[HSE06@PBE] ordered InAl₀.₅Ga₀.₅Se₃ (Cm): calculated energy band gap = 1.03 eV
[LDA (VWN)] WO₃ (tungsten(VI) oxide) (R-3c): calculated energy band gap = 0.56 eV; vs experiment: WO3 (P21/c): band gap 2.6 eV (bulk)
[PBE] Ga₂S₃ (gallium sesquisulfide) (R-3c): calculated energy band gap = 0.65 eV; vs experiment: Ga2S3 (α): optical gap 3.42 eV (77 K)
[GW (G₀W₀@PBE)] ordered Sc₀.₅In₀.₅N (P4/mmm): calculated energy band gap = 1.10 eV
[PBE+U] InVO₄ (indium vanadate) (I4₁/a): calculated energy band gap = 1.92 eV
[r2SCAN] WSeS (P-6m2): calculated energy band gap = 0.68 eV; vs experiment: WSeS (P3m1): optical gap 1.9 eV (film, 1 layer, 0 K, photoluminescence)
[LDA] Cu2TaNbO6 (R3): calculated energy band gap = 0.52 eV
[PBEsol0] CdZn3Te4 (P-4m2): calculated energy band gap = 2.67 eV
[PBE] ordered In₀.₂₅Ga₀.₅Sc₀.₂₅N (P3m1): calculated energy band gap = 1.12 eV
[PBEsol] IrCo2NiAl4 (Pmm2): calculated energy band gap = 0.00 eV
[HSE06] strontium bismuth tantalum oxide Sr₂BiTaO₆ (Pmm2): calculated energy band gap = 2.68 eV
[r²SCAN+rVV10] GeBi₂Te₄ (R3m), +3% biaxial strain in the (0001) plane: calculated energy band gap = 0.27 eV; vs experiment: unstrained GeBi2Te4 (R-3m): band gap 0.2 eV